{"formula": "PtPb4", "sg": "P4/nbm", "xc": "PBE", "formation energy from the elements [eV atom⁻¹]": -0.1}
{"formula": "SrHgP2S6", "sg": "P312", "xc": "r²SCAN+rVV10", "formation energy from the elements [eV atom⁻¹]": -0.7}
{"formula": "NaLi2TaSe4", "sg": "P-42m", "xc": "r²SCAN+rVV10", "formation energy from the elements [eV atom⁻¹]": -1.1}
{"formula": "HfIrPt", "sg": "Pnma", "xc": "r2SCAN", "formation energy from the elements [eV atom⁻¹]": -1.0}
{"formula": "AcPd2In", "sg": "Pnma", "xc": "r2SCAN", "formation energy from the elements [eV atom⁻¹]": -0.8}
{"formula": "Sm2O3", "sg": "C2/m", "xc": "r2SCAN", "formation energy from the elements [eV atom⁻¹]": -3.7, "measured": "formation enthalpy -1823 kJ/mol (powder, 298.15 K, assessed combustion and solution calorimetry)"}
{"formula": "ZnAl2Se2S2", "sg": "P-4m2", "xc": "r²SCAN+rVV10", "formation energy from the elements [eV atom⁻¹]": -0.9}
{"formula": "Sr3Ga2O5Se", "sg": "P4/mmm", "xc": "r2SCAN", "formation energy from the elements [eV atom⁻¹]": -2.5}
{"formula": "Ni2Si", "sg": "P-62m", "xc": "r2SCAN", "formation energy from the elements [eV atom⁻¹]": -0.5, "measured": "Ni2Si (Pnma): formation enthalpy -33.6 kcal/mol (298 K)"}
{"formula": "CuZnS2", "sg": "P3m1", "xc": "r2SCAN", "formation energy from the elements [eV atom⁻¹]": -0.6}
{"formula": "WC-type ZrTe", "xc": "PBE", "formation energy from the elements [eV atom⁻¹]": -0.9}
{"formula": "NaTlCdF6", "sg": "Imm2", "xc": "r2SCAN", "formation energy from the elements [eV atom⁻¹]": -2.4}